DFT results

Br2ClCsPb in No. 123 was studied in DFT-PBEsol, where its hole mass (harmonic mean over directions) equals 0.141 m_e, its shear modulus (Hill average) equals 9.23 GPa, its Young's modulus (Hill average) equals 24.41 GPa, its highest zone-centre vibration of the computed cell equals 122.3 cm⁻¹, its Poisson's ratio (Hill average) equals 0.323 and its longitudinal speed of sound in a polycrystal equals 2.775 km/s.
A freestanding sheet of GeSSeSn in No. 26 (thickness of 4 layers) was studied in GLLB-SC, where its calculated band gap equals 0.88 eV.
Measurements on Zr (Im-3m) find a volume of 23.72 Å³/atom (diffraction). face-centered cubic zirconium was studied in DFT-r2SCAN, where its volume equals 23.4 Å³ per atom.
In the lab, the (100) surface of Sn (I41/amd) shows a work function of 4.4 eV ((100) face). A (100) slab of β-tin (film 11.9 angstroms in thickness) was studied in DFT (LDA), where its work function equals 4.43 eV.
Within DFT-PBE, a (010) slab of RhRu3 in No. 59 (film 8.6 angstroms in thickness) is found to have a surface energy of 2.49 J/m².
Within DFT-PBE, Al3Co in No. 221 is found to have a bulk modulus of 127 GPa.
hafnium tetrachloride in No. 13 was studied in PBE0@PBE, where its calculated band gap equals 6.21 eV.
As measured, K2SnCl6 (Fm-3m) has a formation enthalpy of -1482 kJ/mol (cubic). Within DFT-PBEsol, cubic K2SnCl6 in Fm-3m is found to have an energy of formation of -1.51 eV per atom.
Within rev-vdW-DF2, a neutral Nb vacancy in MoNbTe4 in P-6m2 (24-atom cell) is found to have a mean outward shift of the defect site's first shell of neighbours of 0.004 Å and a largest shift of a host atom of 0.063 Å.
A (11-20) slab of C2MoSi in No. 186 (film 6.2 angstroms in thickness) was studied in DFT-PBE, where its surface energy equals 1.79 J/m².
A neutral Hf-on-W antisite in HfWN in P31m (27-atom cell, from the pure elements) was studied in DFT (LDA), where its defect formation energy equals -1.65 eV.
Experiment gives C (P63/mmc) a = 2.518, c = 4.183 Å (polycrystal, XRD Rietveld refinement). lonsdaleite (carbon) was studied in DFT-r2SCAN, where its lattice constant a equals 2.503 Å and its lattice constant c equals 4.169 Å.
Within RPBE, a (11-20) slab of AlAsBiIn in No. 160 (film 6.7 angstroms in thickness) (remark: doubtful: it includes the strain energy of another functional's geometry) is found to have a surface energy of 0.36 J/m².
Within DFT-PBEsol, FLi4N in No. 88 (remark: doubtful) is found to have a hole mass (harmonic mean over directions) of 4.243 m_e.
Within DFT-PBEsol, HgZnSe2 in P3m1 is found to have an energy of formation of -0.39 eV per atom.
Within PET-OMat-S (machine-learned potential), a (010) slab of CoSiV in No. 62 (film 7.0 angstroms in thickness) is found to have a surface energy of 2.84 J/m².